First-principles data

| Formula | Space group | System | lab value | Theory | Remark | Highest-frequency Γ mode without LO–TO splitting [1/cm] |
|---|---|---|---|---|---|---|
| rhombohedral MgGeN2 | R3m | - | - | DFT-PBE | without LO-TO splitting | 797 |
| CsKBrI | P4mm | -1% biaxial strain in the (100) plane | - | DFT-PBEsol | without LO-TO splitting | 96 |
| orthorhombic ordered CsCuBr1.5Cl1.5 | Fmm2 | - | - | PET-OMAD-S (machine-learned potential) | without LO-TO splitting | 364 |
| tetragonal Cu4BN2Cl | P4/mmm | - | - | PET-OMat-S (machine-learned potential) | without LO-TO splitting | 1426 |
| B1 InN | - | - | InN (F-43m): highest zone-centre phonon 457 cm⁻¹ (film, Raman scattering) | DFT-PBE | without LO-TO splitting | 245 |
| tetragonal CsO2 | - | -1.2% (001) biaxial strain | unstrained CsO2 (I4/mmm): highest zone-centre phonon 1137 cm⁻¹ (300 K, Raman) | DFT-PBEsol | without LO-TO splitting | 1189 |
| rhombohedral H2NbBiO6 | R-3 | - | - | MACE-MPA-0 (machine-learned potential) | without LO-TO splitting | 1170 |
| ZrSSe | - | isolated sheet | - | DFT (LDA) | without LO-TO splitting | 326 |
| monoclinic NiRuSi2 | P21 | -2% [001] uniaxial strain | - | DFT-PBEsol | without LO-TO splitting | 444 |
| trigonal ordered CdS0.75Te0.25 | P3m1 | -2.4% (0001) biaxial strain | - | DFT-r2SCAN | without LO-TO splitting | 300 |
| hexagonal ordered BaAgP0.5Sb0.5 | P-6m2 | - | - | DFT-PBEsol | without LO-TO splitting | 182 |
| trigonal ordered Hg0.25Cd0.75S0.5Se0.5 | P3m1 | +1% (0001) biaxial strain | - | Stillinger-Weber (force field) | without LO-TO splitting | 353 |
| cubic perovskite NbSrO3 | Pm-3m | - | - | DFT-PBE | without LO-TO splitting | 579 |
| CuPt-ordered Ga0.5In0.5As | R3m | - | - | PBEsol+D3 | without LO-TO splitting | 253 |
| trigonal Cu2Au | P-3m1 | -3% strain along the [0001] axis, no transverse cell relaxation | - | DFT (LDA) | without LO-TO splitting | 275 |
| trigonal NiRu2Rh | P3m1 | - | - | PET-OMat-S (machine-learned potential) | without LO-TO splitting | 272 |
| CsCl-type YAu | - | - | - | DFT-PBE | without LO-TO splitting | 97 |
| rhombohedral Li2Na2OSe | R3m | - | - | MACE-MPA-0 (machine-learned potential) | without LO-TO splitting | 410 |
| tetragonal ZrSi5N8 | I-4 | - | - | GFN1-xTB (tight binding) | without LO-TO splitting | 839 |
| cubic SnCd3S4 | Pm-3m | - | - | PET-OMAD-S (machine-learned potential) | without LO-TO splitting | 235 |
| CsCl-type AlRu | - | - | - | RPBE | without LO-TO splitting | 304 |
| marcasite-type FeSe2 | - | +3% [001] uniaxial strain | - | MACE-MPA-0 (machine-learned potential) | without LO-TO splitting | 238 |
| hexagonal MgNi4Ge | P-6m2 | - | - | PET-OMat-S (machine-learned potential) | without LO-TO splitting | 375 |
| KAuS | Cmcm | - | - | DFT-PBEsol | without LO-TO splitting | 330 |